First-principles data

Ba2ZrTiO6 [Fm-3m] (-1% biaxial strain in the (001) plane) was studied in PET-OMat-S (machine-learned potential), where its volume equals 13.9 Å³/atom.
Within PBE, Li₃In₂ [P3̄m1] is found to have a volume of 20.6 Å³/atom. Experimentally, Li3In2 (R-3m) has a volume of 19.18 Å³/atom (diffraction).
ordered Sn₀.₁₂₅Si₀.₈₇₅ [P3m1] was studied in PBEsol, where its volume equals 21.6 Å³/atom.
Ga₆NP₅ [C222] was studied in PET-OMat-S (machine-learned potential), where its volume equals 19.1 Å³/atom.